First-principles data

At the PET-OMat-S (machine-learned potential) level, Be₂Ge₂PBiAs₂ (C2, No. 5) shows a bulk modulus of 62 GPa.

At the r2SCAN+D3(BJ) level, Ta₂PdS₄Se₂ (C2/m, No. 12) shows an average of the 4 shortest interatomic distances from the Pd site of 2.393 angstrom.

According to r2SCAN, cinnabar CdTe (P3121) has a V/N of 31.5 Å3/atom. In the lab, CdTe (F-43m) shows a volume of 34.01 Å³/atom (diffraction).

According to PBEsol, SnAlRe (P4/nmm, No. 129) has a V/N of 16.5 Å3/atom.

According to DD-PBE0+SOC, ScCuS2 (R3m) has a theoretical VBM–CBM gap of 1.30 eV. In experiments on ScCuS2 (P3m1), the band gap is 1.8 eV (optical absorption).

According to optB86b-vdW, GaMnO₃ (P6₃/mmc, No. 194) has a V/N of 10.5 Å3/atom.

At the mBEEF level, MgSbS2Cl (C2/m) shows a theoretical VBM–CBM gap of 2.32 eV.

According to BLYP, HfSiC₂ (Pmc2₁, No. 26) (biaxial ε∥ = -3.6%, (001) plane) has an energy relative to the unstrained structure of 28.44 meV atom⁻¹ and a mean in-plane normal stress in the tension-positive convention of -9.640 GPa.

According to PBE0, Zn₂Pb₂S₃Te (P3m1, No. 156) has a theoretical Eg^dir of 2.249 eV.

At the SG4 level, Rb3CO3F (P63/m) (remark: doubtful) shows a directional harmonic mean hole mass ⟨1/mh*⟩⁻¹ of 4.834 m0.

At the SCAN level, SrBaNa₂Sb₂ (P4̄m2, No. 115) shows an E_f of -0.90 eV per atom.

At the LDA level, AlTaO4 (F-43m) shows a V/N of 23.3 Å3/atom. In experiments on AlTaO4 (C2/m), the volume is 11.73 Å³/atom (diffraction).

At the DD-PBE0 level, monoclinic silicon monoarsenide shows a theoretical Eg^dir of 1.534 eV. Experimentally, it has a band gap of 1.45 eV (powder, diffuse reflectance).

According to r2SCAN, TaWSe3S (Pm) (+1.5% biaxial strain in the (001) plane, other dimensions held) has an average DOS within approximately ±0.2 eV of the Fermi level of 0.448 states/eV per atom.

According to PBEsol, LuSc3O6 (R-3) has a V/N of 12.8 Å3/atom.

According to PET-OMat-S (machine-learned potential), Au₇Pd₂ (P3̄1m, No. 162) has a bulk modulus of 143 GPa.